DFT results

Experimentally, Cu2ZnGeSe4 (I-42m) has a volume of 21.73 Å³/atom (diffraction).
Task: estimate the r2SCAN meta-GGA result for Cu2ZnGeSe4 (CZGeSe) (I-4, #82).
Answer: atomic volume 21.8 Å³/atom

Q: What does r2SCAN+rVV10 give for Cu2InAlTe4 (I-42m, #121)?
A: The atomic volume is 28.4 Å³/atom.

Task: estimate the r2SCAN meta-GGA result for SrZnOTe (P63mc, #186).
Answer: atomic volume 23.5 Å³/atom

Task: estimate the r2SCAN meta-GGA result for KReF8 (P4/nmm, #129).
Answer: atomic volume 13.3 Å³/atom

Experiment gives SrBi2Ta2O9 (Aea2) a volume of 13.74 Å³/atom (diffraction).
Task: estimate the r2SCAN meta-GGA result for SrBi2Ta2O9 (strontium bismuth tantalum oxide) (Aea2, #41).
Answer: atomic volume 13.9 Å³/atom

Task: estimate the r2SCAN meta-GGA result for BaMg2FeH8 (P-3m1, #164).
Answer: atomic volume 10.2 Å³/atom

Q: What does r2SCAN meta-GGA give for CdAl4P4Se (R3m)?
A: The atomic volume is 21.8 Å³/atom.

Q: What does r2SCAN+U give for NiFe2(PO4)2 (P21/c, #14)?
A: The atomic volume is 11.4 Å³/atom.

Q: What does r2SCAN meta-GGA give for BaIr2O6 (R3)?
A: The atomic volume is 15.5 Å³/atom.

Task: estimate the r2SCAN+rVV10 result for MnInAlSe4 (I-4, #82).
Answer: atomic volume 26.4 Å³/atom

Task: estimate the r2SCAN meta-GGA result for W2C (tungsten hemicarbide) (P-31m, #162).
Answer: atomic volume 12.5 Å³/atom

As measured, Sr2FeO3Cl (P4/nmm) has a volume of 15.72 Å³/atom (diffraction).
Task: estimate the r2SCAN+U result for Sr2FeO3Cl (P4/nmm).
Answer: atomic volume 15.9 Å³/atom

Q: What does r2SCAN meta-GGA give for TlPO3 (thallium(I) metaphosphate) (P21/c, #14)?
A: The atomic volume is 16.4 Å³/atom.

In the lab, Li2BeH4 (P21/c) shows a volume of 8.76 Å³/atom (293 K, diffraction).
Q: What does r2SCAN meta-GGA give for Li2BeH4 (lithium tetrahydridoberyllate) (P21/c, #14)?
A: The atomic volume is 8.4 Å³/atom.

Q: What does r2SCAN meta-GGA give for CuPt-type InGaP2?
A: The atomic volume is 23.0 Å³/atom.

Q: What does r2SCAN meta-GGA give for Li5GaS4 (P21/m)?
A: The atomic volume is 16.8 Å³/atom.

Task: estimate the r2SCAN+rVV10 result for MgCdTeSe (R3m, #160).
Answer: atomic volume 30.4 Å³/atom

Q: What does r2SCAN meta-GGA give for Cu2InBSe4 (I-4, #82)?
A: The atomic volume is 20.6 Å³/atom.

Q: What does r2SCAN+U give for CrSbF4 (Pmn21, #31)?
A: The atomic volume is 16.9 Å³/atom.

Q: What does r2SCAN meta-GGA give for CuAlSeS (Cc)?
A: The atomic volume is 19.9 Å³/atom.

When NaAlF4 (Cmcm) is measured, the volume is 11.84 Å³/atom (diffraction).
Task: estimate the r2SCAN meta-GGA result for NaAlF4 (sodium aluminum tetrafluoride) (Cmcm, #63).
Answer: atomic volume 11.8 Å³/atom

Q: What does r2SCAN+rVV10 give for PtP2S6 (C2, #5)?
A: The atomic volume is 20.7 Å³/atom.

Q: What does r2SCAN meta-GGA give for Ba2Hf3O8 (C2/m)?
A: The atomic volume is 16.4 Å³/atom.

Task: estimate the r2SCAN+U result for MgMnSi2O6 (C2/c, #15).
Answer: atomic volume 11.4 Å³/atom

Task: estimate the r2SCAN meta-GGA result for CuAs2O6 (C2/m).
Answer: atomic volume 9.9 Å³/atom

Experiment gives Al5C3N (P63mc) a volume of 11.22 Å³/atom (diffraction).
Task: estimate the r2SCAN meta-GGA result for Al5C3N (P63/mmc).
Answer: atomic volume 11.1 Å³/atom

Q: What does r2SCAN meta-GGA give for LiNd2HO3 (Immm, #71)?
A: The atomic volume is 11.6 Å³/atom.

In the lab, NaNbS2 (P63/mmc) shows a volume of 17.81 Å³/atom (diffraction).
Q: What does r2SCAN meta-GGA give for NaNbS2 (P63/mmc, #194)?
A: The atomic volume is 17.9 Å³/atom.

Q: What does r2SCAN+U give for KMn(CO3)F (P-6c2, #188)?
A: The atomic volume is 13.7 Å³/atom.

Q: What does r2SCAN meta-GGA give for Sc4Ti3O12 (P1, #1)?
A: The atomic volume is 10.7 Å³/atom.

Task: estimate the r2SCAN+rVV10 result for ZnS2O6F2 (P-3, #147).
Answer: atomic volume 12.8 Å³/atom

Experimentally, SrH4P2O6 (P-1) has a volume of 11.73 Å³/atom (diffraction).
Q: What does r2SCAN+rVV10 give for SrH4P2O6 (P-1, #2)?
A: The atomic volume is 11.3 Å³/atom.